Simulation summary

| Formula | Symmetry | Case | Method | Remark | Result | measured |
|---|---|---|---|---|---|---|
| ZrMnFeP$_2$ (zirconium manganese iron phosphide) | I-4m2 | Ti replacing Zr ($\mathrm{Ti_{Zr}}$), substituted fraction x = 1/5 | PBEsol | - | D(E) averaged from about 0.4 eV below to about 0.4 eV above E$_F$ 0.689 states/eV per atom | - |
| Zr-Cr-Zn compound Zr$_2$CrZn | P4/mmm | - | r2SCAN | - | D(E) averaged from about 0.4 eV below to about 0.4 eV above E$_F$ 1.089 states/eV per atom | - |
| LaCuAlSi$_2$ (lanthanum copper aluminum silicide) | I-4m2 | (100) facet, 8.1 Å thick | PBEsol | - | theoretical bandgap energy 0.00 eV | - |
| ordered TiBr$_{0.5}$Cl$_{1.5}$I | Pm | - | LDA | doubtful: it includes the strain energy of another functional's geometry | heat of formation -1.83 eV atom⁻¹ | - |
| rutile-type iridium dioxide | - | - | LDA | - | cell volume per atom 10.4 A^3/atom | volume = 10.68 Å³/atom (diffraction) |
| K$_3$LaBr$_6$ (potassium lanthanum bromide) | R-3 | - | HSE06 | - | heat of formation -2.08 eV atom⁻¹ | - |
| TiSiC$_2$ | P3m1 | Al replacing Si ($\mathrm{Al_{Si}}$), substituted fraction x = 1/9 | PBEsol | - | substitution energy E$_{sub}$ 1.13 eV | - |
| Ca-Mg-Ag compound CaMg$_5$Ag$_2$ | Immm | (010) facet, 13.0 Å thick | r2SCAN | - | D(E) averaged from about 0.2 eV below to about 0.2 eV above E$_F$ 0.534 states/eV per atom | - |
| CuSbTe | Pnma | Fe substituting for Cu, 1 in 8 | MACE-MPA-0 (machine-learned potential) | - | substitution energy E$_{sub}$ 0.93 eV | - |
| TiZr$_2$TaSe$_8$ (titanium zirconium tantalum selenide) | C2/m | - | MS-B86bl | doubtful: it includes the strain energy of another functional's geometry | heat of formation -1.09 eV atom⁻¹ | - |
| EuTaO4 | C2/c | N substituting for O (3-fold site), 1 in 16 | HSE06 | - | D(E) averaged from about 0.4 eV below to about 0.4 eV above E$_F$ 0.000 states/eV per atom; total spin moment per cell 23 μ_B; largest local magnetic moment (spin contribution) 5.976 μ_B | - |
| In$_5$AlP$_3$As$_3$ | P1 | neutral P self-interstitial ($\mathrm{P_{i}}$), supercell of 24 atoms | r2SCAN | doubtful | total spin moment per cell 0.332 μ_B; largest local magnetic moment (spin contribution) 0.063 μ_B | - |
| YIr$_2$GaSi (yttrium iridium gallium silicide) | P4/nmm | Lu replacing Y ($\mathrm{Lu_{Y}}$), substituted fraction x = 1/8 | PET-MAD-S 1.6 (machine-learned potential) | - | substitution energy E$_{sub}$ 0.28 eV | - |
| TlSe-type In$_{0.5}$Ga$_{0.5}$Te | - | Ni replacing Ga ($\mathrm{Ni_{Ga}}$), substituted fraction x = 1/8 | r2SCAN | doubtful: the moment doesn't fit the electron count, so bands are partly filled on this k-mesh | theoretical gap between the highest occupied and lowest unoccupied levels 0.000 eV | - |
| Fe4Ni | R-3m | - | MACE-MPA-0 (machine-learned potential) | without LO-TO splitting | highest optical phonon frequency at Γ 205 cm⁻¹ | - |
| Y$_4$N$_3$ (yttrium nitride) | R-3m | (11-20) facet, 3.5 Å thick | r²SCAN+D3(BJ)-ATM | - | E$_{vac}$ − E$_F$ 2.86 eV | - |
| Ca-Ag compound Ca$_2$Ag | Pnma | (110) facet, 7.1 Å thick | LDA | doubtful: it includes the strain energy of another functional's geometry | surface energy γ 0.74 J/m^2 | - |
| Sn$_3$Se$_2$S$_4$ | P-1 | isolated sheet, 1-layer | LDA | doubtful: it includes the strain energy of another functional's geometry | heat of formation -0.41 eV atom⁻¹ | - |
| ZnCd$_5$Se$_3$Te$_3$ | Pm | - | M06-SX | - | theoretical bandgap energy 1.14 eV | - |
| β-MoB2 | R-3m | - | r2SCAN | - | a 3.012 Å; lattice parameter c 20.88 Å | a = 3.008, c = 20.886 Å (powder, 300 K, X-ray diffraction) |
| ordered Fe$_2$CuAl$_{0.5}$Ga$_{2.5}$ | I4/mmm | - | PBEsol | - | theoretical bandgap energy 0.00 eV | - |
| Ba-Ni compound Ba$_4$Ni | Fdd2 | - | r²SCAN+rVV10 | - | D(E) averaged from about 0.4 eV below to about 0.4 eV above E$_F$ 0.937 states/eV per atom | - |
| Ba$_4$PdSeI$_2$ | P2/m | neutral Pd self-interstitial ($\mathrm{Pd_{i}}$), supercell of 32 atoms | r2SCAN | - | D(E) averaged from about 0.4 eV below to about 0.4 eV above E$_F$ 0.599 states/eV per atom | - |
| Zr-Cu-Zn compound Zr$_2$CuZn$_6$ | P-3m1 | (0001) facet, 11.0 Å thick | r²SCAN+SOC | - | E$_{vac}$ − E$_F$ 4.50 eV | - |
| ordered GaTe$_{0.125}$Se$_{0.375}$S$_{0.5}$ | Pm | neutral Te antisite on the Se site ($\mathrm{Te_{Se}}$) (site 2 of 3), supercell size: 32 atoms, reference: pure elements | rVV10 | - | defect formation enthalpy ΔH$_f$ 0.62 eV | - |
| ordered Ga$_{0.75}$Al$_{0.25}$As | R3m | neutral Ga antisite on the Al site ($\mathrm{Ga_{Al}}$) (site 2 of 2), supercell size: 48 atoms, reference: pure elements | LDA | doubtful: it includes the strain energy of another functional's geometry | defect formation enthalpy ΔH$_f$ 0.31 eV | - |
| ordered BaIn$_{0.5}$Ga$_{1.5}$Ge$_2$ | P-4m2 | neutral Ga-site vacancy ($\mathrm{V_{Ga}}$) (5-fold site), supercell size: 30 atoms, reference: pure elements | PBEsol | - | defect formation enthalpy ΔH$_f$ 0.99 eV | - |
| Hf-W-Zn compound HfWZn$_4$ | F-43m | neutral Zn antisite on the W site ($\mathrm{Zn_{W}}$), supercell of 24 atoms | PBEsol | - | D(E) averaged from about 0.4 eV below to about 0.4 eV above E$_F$ 0.427 states/eV per atom | - |
| Mn-Co-Pt-Ga compound MnCoPtGa | - | (110) slab, ≈8-Å-thick layer | SOGGA | - | E$_{vac}$ − E$_F$ 4.76 eV | - |
| CaMnF$_6$ (calcium manganese fluoride) | R-3 | Cu replacing Ca ($\mathrm{Cu_{Ca}}$), substituted fraction x = 1/4 | HSE06 | doubtful | theoretical largest spacing between adjacent energy levels near the Fermi level 3.598 eV | - |
| ScNbO4 | C2/c | (010) surface, 10.5 Å film | HSE06 | doubtful: the cells may differ in a second way, such as a distortion that only some of them made, so their differences needn't come from the stated change | EA 2.57 eV | - |
| Pb$_2$CdTe$_3$ (lead cadmium telluride) | Immm | (001) facet, 13.2 Å thick | HISS | - | theoretical bandgap energy 1.16 eV | - |